Simulation summary

crystal & space group & case & theory & remark & volume per atom [Å³/atom] & measured \\
\hline
URh2Sn2 & I4/mmm & - & SevenNet-0 (machine-learned potential) & not the ground state & 21.8 & - \\
Cu$_{5}$SnGe & P4/mmm & - & r²SCAN & - & 14.4 & - \\
Mg$_{2}$BiSbN$_{4}$ & Pmn2$_{1}$ & - & SevenNet-l3i5+D3(BJ) (machine-learned potential) & doubtful: it relaxed to a cell whose proportions differ from the given one's by over 8% & 14.9 & - \\
CO$_{2}$ & Pnma & - & r2SCAN+D3(BJ) & - & 13.6 & CO2 (Pa-3): volume 14.82 Å³/atom (150 K, diffraction) \\
PbGe$_{3}$C$_{2}$ & P3m1 & -1.5% biaxial strain in the (11-20) plane & CHGNet 0.3.0 (machine-learned potential) & doubtful: it relaxed to a cell whose proportions differ from the given one's by over 8% & 18.3 & - \\
CoRh$_{3}$Bi$_{4}$S$_{4}$ & R3 & - & PET-OMat-S (machine-learned potential) & - & 19.4 & - \\
PtTe2 & P63mc & - & r2SCAN+D3(BJ) & - & 26.2 & PtTe2 (P-3m1): volume 24.43 Å³/atom (diffraction) \\
PbZn$_{4}$S$_{5}$ & I-4m2 & - & MS0 & - & 22.3 & - \\
C14H18Au2Cl4N2 & C2/m & +0.75% biaxial strain in the (001) plane & HSE06+D3 & - & 11.6 & unstrained C14H18Au2Cl4N2 (C2/m): volume 11.88 Å³/atom (298 K, diffraction) \\
KBaP & F-43m & +1.2% biaxial strain in the (110) plane & HSE & - & 37.5 & - \\
Fe$_{2}$Pt$_{3}$Ni$_{2}$ & Cm & - & PET-OMat-S (machine-learned potential) & - & 13.4 & - \\
Ta$_{6}$MoW$_{4}$Cu & Imm2 & - & MACE-MPA-0 (machine-learned potential) & - & 16.8 & - \\
W$_{3}$MoSi$_{2}$ & Fmm2 & -1% uniaxial strain along [100] & CHGNet 0.3.0 (machine-learned potential) & - & 14.6 & - \\
IrNi$_{3}$SiGe & P-6m2 & - & DFT-LDA & - & 11.8 & - \\
NbIr$_{2}$Co & P4/mmm & - & DFT-LDA & - & 13.5 & - \\
Rh$_{7}$Al & Fm-3m & -1.5% biaxial strain in the (001) plane & BEEF-vdW & - & 14.0 & - \\